Calculated properties

BaCu2SnSe4 (Ama2), -1% biaxial strain in the (001) plane
functional: PBE
lattice constant a: 11.12 Å
lattice constant b: 11.34 Å
lattice constant c: 6.897 Å
density: 5.342 g/cm³
mean distance to the nearest neighbour: 2.590 Å
shortest distance from Sn to its first shell of neighbours: 2.593 Å
measured: BaCu2SnSe4 (Ama2): a = 11.121, b = 11.237, c = 6.753 Å (298 K, diffraction, on the paper's own axes); unstrained BaCu2SnSe4 (orthorhombic, Ama2): density = 5.501 g/cm³ (X-ray density)

O6 Sn1 Sr2 Ta1 (P4/mmm), at 10 GPa
functional: PBE
lattice constant a: 4.029 Å
lattice constant c: 8.127 Å
density: 7.187 g/cm³
mean distance to the nearest neighbour: 2.170 Å
shortest distance from Ta to its first shell of neighbours: 1.981 Å
longest distance from Ta to its first shell of neighbours: 2.014 Å

Mo2PtAg (Pmm2), +2% uniaxial strain along [001]
functional: PBE
lattice constant a: 2.734 Å
lattice constant b: 4.533 Å
lattice constant c: 5.156 Å
density: 12.86 g/cm³
mean distance to the nearest neighbour: 2.734 Å
shortest distance from Pt to its first shell of neighbours: 2.734 Å

Al3 In3 P2 Sb4 (P3m1), at 2 GPa
functional: r2SCAN
lattice constant a: 4.304 Å
lattice constant c: 21.03 Å
density: 4.796 g/cm³
mean distance to the nearest neighbour: 2.548 Å
shortest distance from Sb to its first shell of neighbours: 2.638 Å
longest distance from Sb to its first shell of neighbours: 2.803 Å